DFT results

crystal, symmetry, case, theory, remark, result, experiment
ScNbCo4, F-43m, +2% biaxial strain in the (110) plane, SCAN, -, density of states within about 0.2 eV of the Fermi energy 1.276 states/eV per atom, -
titanium(II) oxide, P-62m, "biaxial ε_∥ = -0.8%, (10-10) plane", GFN1-xTB (tight binding), -, density of states within about 0.2 eV of the Fermi energy 0.846 states/eV per atom; strain energy per atom 0.951 meV atom⁻¹; average in-plane stress (tensile positive) -2.339 GPa, -
Zr2AuAl2, P4/mbm, -, N12, -, density of states within about 0.2 eV of the Fermi energy 0.367 states/eV per atom, -
Pt2Zn2Si, P-3m1, -, r2SCAN+SOC, -, density of states within about 0.2 eV of the Fermi energy 0.294 states/eV per atom, -
VMnIn2, F-43m, -, PBEsol, doubtful, density of states within about 0.2 eV of the Fermi energy 0.693 states/eV per atom; Fermi velocity averaged over the Fermi surface 2.883 10⁵ m/s; DOS spin polarization near E_F -54.71 %; largest on-site spin moment 3.109 μB, -
Cr3Co4Zn, R-3m, -, rev-vdW-DF2, -, density of states within about 0.2 eV of the Fermi energy 0.955 states/eV per atom; DOS spin polarization near E_F 91.36 %; largest on-site spin moment 1.429 μB, -
Hg4SSe2Te, Cmmm, same cell size and shape as Eu4SSe2Te, PBEsol, -, density of states within about 0.2 eV of the Fermi energy 0.651 states/eV per atom, -
InPSnS, R3m, -, HSE06, -, density of states within about 0.2 eV of the Fermi energy 0.120 states/eV per atom, -
ScPtPd2, P4/mmm, -, WC+SOC, -, density of states within about 0.2 eV of the Fermi energy 0.749 states/eV per atom; Fermi velocity averaged over the Fermi surface 3.501 10⁵ m/s, -
Sc2GeS, R-3m, -, WC, -, density of states within about 0.2 eV of the Fermi energy 0.291 states/eV per atom; Fermi velocity averaged over the Fermi surface 4.483 10⁵ m/s, -
TiNiSi, C2/m, -, HSE06, -, density of states within about 0.2 eV of the Fermi energy 0.455 states/eV per atom, -
BaLaPt4, F-43m, same cell size and shape as CaLaPt4, HSE03, -, density of states within about 0.2 eV of the Fermi energy 0.554 states/eV per atom, -
Ti4In3, P6/mmm, -, r2SCAN, -, density of states within about 0.2 eV of the Fermi energy 0.497 states/eV per atom, -
C54 TiGe2, Fddd, -0.5% uniaxial strain along [001], WC, -, density of states within about 0.2 eV of the Fermi energy 0.363 states/eV per atom, -
yttrium palladium borocarbide, I4/mmm, -, HSE12, -, density of states within about 0.2 eV of the Fermi energy 0.353 states/eV per atom, -
NbNi6Ge, P-6m2, -, SCAN+rVV10, -, density of states within about 0.2 eV of the Fermi energy 0.410 states/eV per atom, -
FeRhCoSi, F-43m, -2% [001] uniaxial strain, SCAN+rVV10, -, density of states within about 0.2 eV of the Fermi energy 0.646 states/eV per atom; Fermi velocity averaged over the Fermi surface 3.636 10⁵ m/s; DOS spin polarization near E_F -50.53 %; largest on-site spin moment 3.199 μB, -
La2CuC, Immm, same cell size and shape as La2RuC, HSE06, -, density of states within about 0.2 eV of the Fermi energy 0.529 states/eV per atom; Fermi velocity averaged over the Fermi surface 3.982 10⁵ m/s, -
MgTiNi2, Fm-3m, -, r2SCAN, -, density of states within about 0.2 eV of the Fermi energy 0.757 states/eV per atom; Fermi velocity averaged over the Fermi surface 4.041 10⁵ m/s; directionally averaged bare plasma frequency 5.129 eV; ⟨ρλ⟩ (orientational average) 8.104 10⁻¹⁶ Ω m², -
Mg2RuGa3, R-3m, "biaxial ε_∥ = -1%, (0001) plane", r2SCAN+D3(BJ)+SOC, -, density of states within about 0.2 eV of the Fermi energy 0.350 states/eV per atom; strain energy per atom 1.979 meV atom⁻¹; average in-plane stress (tensile positive) -2.061 GPa, -
LaCdSi2, P-3m1, -, r2SCAN, -, density of states within about 0.2 eV of the Fermi energy 0.364 states/eV per atom, -
Ti2TaMo3, P3m1, -, r2SCAN, -, "density of states within about 0.2 eV of the Fermi energy 1.043 states/eV per atom; directionally averaged bare plasma frequency 5.033 eV; unscreened plasma energy in the basal plane 4.901 eV; ħω_p,c 5.287 eV; ⟨ρλ⟩ (orientational average) 8.419 10⁻¹⁶ Ω m²; ρ_0λ within the basal plane 8.520 10⁻¹⁶ Ω m²", -
diamond cubic elemental tin, -, "biaxial ε_∥ = -1.2%, (001) plane", r2SCAN+rVV10, -, density of states within about 0.2 eV of the Fermi energy 0.026 states/eV per atom; strain energy per atom 2.405 meV atom⁻¹; average in-plane stress (tensile positive) -0.863 GPa, -
L10 VRh, -, -, rMS-RPBEl, -, density of states within about 0.2 eV of the Fermi energy 1.050 states/eV per atom; Fermi velocity averaged over the Fermi surface 4.457 10⁵ m/s, -
CaZn2Al, R-3m, same cell size and shape as CaCu2Al, r2SCAN, -, "density of states within about 0.2 eV of the Fermi energy 0.397 states/eV per atom; Fermi velocity averaged over the Fermi surface 7.449 10⁵ m/s; directionally averaged bare plasma frequency 5.984 eV; unscreened plasma energy in the basal plane 6.417 eV; ħω_p,c 5.005 eV; ⟨ρλ⟩ (orientational average) 11.60 10⁻¹⁶ Ω m²", -
IrRhCdIn, F-43m, -, rSCAN, -, density of states within about 0.2 eV of the Fermi energy 0.326 states/eV per atom; Fermi velocity averaged over the Fermi surface 7.198 10⁵ m/s, -
rhombohedral lanthanum orthoferrite, -, at 7.5 GPa, r2SCAN, -, density of states within about 0.2 eV of the Fermi energy 0.286 states/eV per atom; DOS spin polarization near E_F -27.67 %; largest on-site spin moment 3.791 μB, "LaFeO3 (orthorhombic perovskite, Pnma) at ambient pressure: ordered moment = 3.9 μB (for Fe)"
CdCu2Zn4, I4/mmm, -, LDA, -, density of states within about 0.2 eV of the Fermi energy 0.300 states/eV per atom, -
Sc2Zr2BiSb, I4mm, same cell size and shape as Sc2Ti2BiSb, rVV10, -, density of states within about 0.2 eV of the Fermi energy 0.881 states/eV per atom, -
Hf2WN3, Immm, -, r2SCAN+SOC, -, density of states within about 0.2 eV of the Fermi energy 0.304 states/eV per atom, -
Y2IrNi3, R-3m, same cell size and shape as Sc2IrNi3, r2SCAN, -, density of states within about 0.2 eV of the Fermi energy 0.806 states/eV per atom; ⟨ρλ⟩ (orientational average) 9.476 10⁻¹⁶ Ω m²; ρ_0λ within the basal plane 9.304 10⁻¹⁶ Ω m²; ρλ along the c-axis 9.838 10⁻¹⁶ Ω m², -
La2ScSn2, Immm, same cell size and shape as La2ScGe2, r2SCAN+SOC, -, density of states within about 0.2 eV of the Fermi energy 0.851 states/eV per atom, -